Ba$_{2}$SrCa$_{7}$Zn$_{2}$ (I4mm, no. 107) by DFT (PBEsol) (remark: without LO-TO splitting) => highest zone-center phonon 177 cm-1
W$_{3}$Ta (Pm$\bar{3}$n, no. 223) by rev-vdW-DF2 (remark: doubtful) => density of states within about 0.2 eV of the Fermi level 0.683 states/eV per atom
Cu2Sc2SeSTe2 (C2) by DFT (PBEsol) => theoretical band gap 0.00 eV
Na$_{4}$HgP$_{2}$ (R$\bar{3}$m, no. 166) by PBEsol+D3(BJ) => theoretical band gap 0.92 eV
CsNS$_{3}$ (R3m, no. 160) by hybrid DFT (HSE06) (remark: without LO-TO splitting) => highest zone-center phonon 854 cm-1
MgAgSe2O6 (C2/m), -1.2% uniaxial strain along [100] by DFT (r2SCAN) (remark: without LO-TO splitting) => highest zone-center phonon 918 cm-1
BaSrAu$_{4}$Ag$_{2}$Zn$_{4}$ (C2/m, no. 12), at 1.5 GPa by DFT (r2SCAN) => density of states within about 0.4 eV of the Fermi level 0.346 states/eV per atom
BaCe$_{2}$Se$_{3}$ (P$\bar{3}$m1, no. 164) by optB86b-vdW => volume 28.7 Å³/atom
GeSn2 (P3m1), +4.5% uniaxial strain along [0001] by GFN1-xTB (tight binding) (remark: without LO-TO splitting) => highest zone-center phonon 220 cm-1
A15 V3Ga (Pm-3n) by DFT (r2SCAN) => lowest optical phonon at the zone centre (negative if imaginary) 98.96 cm⁻¹
In$_{2}$TaNbO$_{8}$ (P2, no. 3), +0.75% biaxial strain in the (010) plane by DFT (r2SCAN) => lowest optical phonon at the zone centre (negative if imaginary) 113.2 cm⁻¹, mean electronic relative permittivity 4.683, long-wavelength refractive index (mean over directions) 2.164
Zr$_{3}$TiN$_{4}$O$_{2}$ (Amm2, no. 38) by DFT-LDA => volume 16.3 Å³/atom
Cs2Ni2CoS4 (Fmmm) by N12 => volume 24.4 Å³/atom
Cu$_{4}$Hg$_{2}$SiGeS$_{8}$ (Pm, no. 6), +1% uniaxial strain along [100] by CHGNet 0.3.0 (machine-learned potential) => volume 20.1 Å³/atom
HgPbF$_{6}$ (R$\bar{3}$, no. 148) by RPA@r²SCAN => formation energy -1.74 eV/atom
TiPd2Sn (P4/mmm) by DFT (r2SCAN) => volume 17.0 Å³/atom
Sc$_{2}$TiB$_{6}$ (P6/mmm, no. 191) by r²SCAN+rVV10 => density of states within about 0.2 eV of the Fermi level 0.257 states/eV per atom
HfTaTiSi$_{6}$ (P2, no. 3) by DFT (r2SCAN) => volume 14.8 Å³/atom
In$_{2}$GaAlSe$_{4}$ (C2, no. 5), +4.5% biaxial strain in the (001) plane, other dimensions held by DFT (PBEsol) (remark: without LO-TO splitting) => highest zone-center phonon 340 cm-1
ZrV$_{2}$S$_{4}$Se$_{2}$ (P$\bar{3}$m1, no. 164), -2.25% biaxial strain in the (0001) plane by rVV10 => magnetic moment 0.22 μB/atom
Cd$_{4}$ZnSe$_{5}$ (I$\bar{4}$m2, no. 119) by PET-OMAD-S (machine-learned potential) => elastic constant C44 23.71 GPa, Poisson's ratio (Hill average) 0.358, longitudinal speed of sound in a polycrystal 3.672 km/s, transverse speed of sound in a polycrystal 1.727 km/s, elastic Debye temperature 193.1 K
YInGe$_{2}$O$_{7}$ (C2, no. 5), +2% biaxial strain in the (001) plane by DFT (r2SCAN) => energy relative to the unstrained cell 6.045 meV/atom, mean in-plane stress, positive in tension 3.572 GPa
cubic lanthanum aluminate by G0W0+BSE => refractive index at 589 nm with excitons 2.057 [measured: LaAlO3 (R-3c): refractive index = 2 (at 1240 nm, spectroscopic ellipsometry)]
Nb$_{2}$CuAg$_{3}$ (P$\bar{6}$m2, no. 187) by BLYP => density of states within about 0.4 eV of the Fermi level 0.434 states/eV per atom